Simulation summary

rev-vdW-DF2 run on monoclinic FePS3 (space group C2/m), 2D form, 2-layer slab finished: cleavage energy = 0.3 J/m2
DFT (PBE) run on hexagonal MgAl2TiN4 (space group P-6m2) finished: highest zone-centre vibration of the computed cell = 767.0 cm⁻¹
DFT (PBEsol) run on (100)-oriented orthorhombic SiGe surface (space group Iba2), 6.8 Å thick hydrogen-passivated film finished: distance between the film's outermost nuclei other than H = 4.564 Å, shortest distance between two atoms other than H = 2.363 Å
PET-OMAD-S (machine-learned potential) run on monoclinic Li2ZnSi3 (space group Cm), substitutional Al on the Si site (Al_Si) (next to 3 Li and 4 Si), 1 out of 12 finished: substitution energy = -0.2 eV
PBE+D3(BJ) run on (001)-oriented trirutile ZnSb2O6 surface, 4.7-Å-thick slab finished: ionization energy = 6.8 eV
DFT (PBE) run on (11-20)-oriented rhombohedral NiPt surface (space group R-3m), 9.4-Å-thick slab finished: calculated band gap = 0.0 eV; vs experimental value: bulk Pt0.5Ni0.5 (alloy, disordered fcc, Fm-3m): band gap 0 eV (a metal, no gap)
DFT (PBE) run on cubic Sr2GaVO6 (space group Fm-3m), neutral antisite Ga on the vanadium sublattice (Ga_V), supercell size: 40 atoms, reference: pure elements finished: formation energy = 5.5 eV
DFT (PBE) run on Ti4FeCo5Ga2 (space group Amm2) finished: volume = 13 Å³/atom
DFT (r2SCAN) run on cubic Li6VCl8 (space group Fm-3m), neutral vacancy on the Cl sublattice (v_Cl) (6-fold site), supercell size: 30 atoms, reference: pure elements finished: formation energy = 5.1 eV
DFT (PBE) run on GeBi2Te4, neutral antisite Te on the Bi sublattice (Te_Bi) in a sheet, 28 atoms per supercell finished: work function = 4.7 eV
DFT (LDA) run on rock-salt FeO finished: density of states within about 0.4 eV of the Fermi level = 0.876 states/eV per atom, spin polarisation near the Fermi level = -73.07 %, largest spin moment on one atom = 3.539 μB; vs experimental value: ordered moment 4.03 μB (for Fe, for the composition Fe₀.₉₉O, at 8 K, by neutron diffraction, on a powder)
revPBE run on cubic InBTeF4 (space group F-43m), substitutional Br on the Te site (Br_Te), 1 out of 4 (remark: doubtful: it includes the strain energy of another functional's geometry) finished: substitution energy = -1.4 eV